| formula | space group | case | theory | remark | result | expt. |
|---|---|---|---|---|---|---|
| Sc6In2CN | No. 225 | gallium on the indium site, 1 out of 8 | DFT (PBE) | - | ΔE_sub -0.06 eV | - |
| CdZnO2 | Cmmm | - | r2SCAN meta-GGA | - | average volume per atom 14.5 Å^3/atom | - |
| ordered AlP0.6As0.4(11-20) surface | No. 160 | 7.9 Å thick film | DFT (PBEsol) | - | IP 5.59 eV | - |
| YSc2InN4 | No. 99 | titanium on the scandium site (site 1 of 2), 1 out of 8 | RPBE | doubtful | total spin moment per cell 0.476 μB; maximum spin magnetic moment on a single atom 0.200 μB | - |
| Au | Fm-3m | (111) surface, 14.1 Å film | r2SCAN meta-GGA | - | density of electronic states g(E) within roughly 0.2 eV on either side of the Fermi level 0.270 states/eV per atom | - |
| ordered Hf0.5Zr0.5O2 | No. 65 | - | HSE06@PBE | - | theoretical largest eigenvalue gap in the neighborhood of the Fermi level 5.638 eV; theoretical HOMO-LUMO energy gap ΔE_HL 5.638 eV | - |
| CoCuSn2 | P-3m1 | (10-10) surface, 3.4 Å film | r2SCAN meta-GGA | - | work function 4.53 eV | - |
| Mn2V2O7 (manganese pyrovanadate) | No. 12 | - | DFT-LDA | - | maximum spin magnetic moment on a single atom 4.382 μB | Mn2V2O7 (alpha, triclinic, P-1): ordered moment = 5.19 μB (single crystal, for Mn, 4 K, single-crystal neutron diffraction refinement) |
| ordered Mg0.2Cd0.8O | No. 12 | - | DFT (PBEsol) | - | density of electronic states g(E) within roughly 0.4 eV on either side of the Fermi level 0.024 states/eV per atom | - |
| PtHgSn | No. 216 | nickel on the platinum site, 1 out of 8 | DFT (PBEsol) | - | length of lattice vector a 6.358 Å; average distance from the impurity site to the 8 nearest atoms 2.659 Å; volumetric strain based on volume per atom -1.694 % | - |
| YRu2Si2(100) surface | No. 139 | 4.1 Å thick film | SevenNet-l3i5 (machine-learned potential) | - | E_surf 2.17 J/m2 | - |
| LaIn3 | No. 221 | barium on the lanthanum site, 1 out of 8 | DFT (PBE) | - | length of lattice vector a 4.828 Å; average distance from the impurity site to the 12 nearest atoms 3.459 Å; volumetric strain based on volume per atom 1.706 % | - |
| PdInSn | No. 156 | - | DFT (PBE) | - | average volume per atom 22.1 Å^3/atom | - |
| CdZn5TeS2Se3 | Cm | - | PET-OMAD-S (machine-learned potential) | - | shear modulus (VRH average) 25.74 GPa; Young's modulus (Voigt–Reuss–Hill average) 67.66 GPa; maximum zone-centre phonon frequency ω_max of the modelled cell 305.7 cm⁻¹; alloy formation enthalpy from the Cm parent compounds CdZn5S3Se3 and CdZn5Te3Se3 12.92 meV per atom; VRH Poisson's ratio 0.314; isotropic aggregate V_P 4.270 km/s | - |
| Li (lithium metal) | - | (110) film, slab thickness of about 7 Å | DFT (PBE) | - | density of electronic states g(E) within roughly 0.2 eV on either side of the Fermi level 0.528 states/eV per atom | - |
| Ni2Au3Al3(110) surface | No. 99 | 4.6 Å thick film | r2SCAN meta-GGA | - | density of electronic states g(E) within roughly 0.2 eV on either side of the Fermi level 0.536 states/eV per atom | - |
| CsGeBr2Cl | Cm | (010) surface, 12.0 Å film | HSE06@PBE | - | IP 6.26 eV | - |
| BiAsSb6Se12 | No. 6 | - | PBE+D3(BJ) | - | average volume per atom 26.0 Å^3/atom | - |
| brookite (titania) | - | (010) surface, 4.6 Å thick film | WC | - | electron affinity χ 4.87 eV | TiO2 (rutile, P42/mnm): electron affinity = 4 eV (single crystal, derived from Au barrier height, assuming effective mass 9 m0, Au Schottky barrier) |
| ordered Hf1.5Ti0.5N | No. 9 | tin on the titanium site, 1 out of 6 | DFT (PBE) | - | density of electronic states g(E) within roughly 0.4 eV on either side of the Fermi level 0.519 states/eV per atom | - |
| CuSnO2 | P4mm | sheet, 2 layers | DFT-LDA | - | cleavage energy 0.45 J/m2 | - |
| tavorite LiHFePO5 | - | neutral vacancy on the oxygen sublattice (site 5 of 5), 36-atom host supercell, chemical potentials taken from the elemental phases | DFT (PBE) | not the ground state; doubtful | defect formation enthalpy ΔH_f 4.42 eV | - |
| In4BrCl3 | Cm | - | r2SCAN meta-GGA | - | crystallographic density D_x 4.399 g cm⁻³; nearest-neighbor distance averaged over all atoms 2.861 Å; length of lattice vector a 8.735 Å; unit cell dimension b 9.048 Å; c-axis lattice parameter 6.558 Å; angle β between the conventional lattice vectors a and c 109.9 degrees | - |
| NbMoN2(11-20) surface | No. 187 | 8.9 Å thick film | AM05 | doubtful: it includes the strain energy of another functional's geometry | E_surf 2.01 J/m2 | - |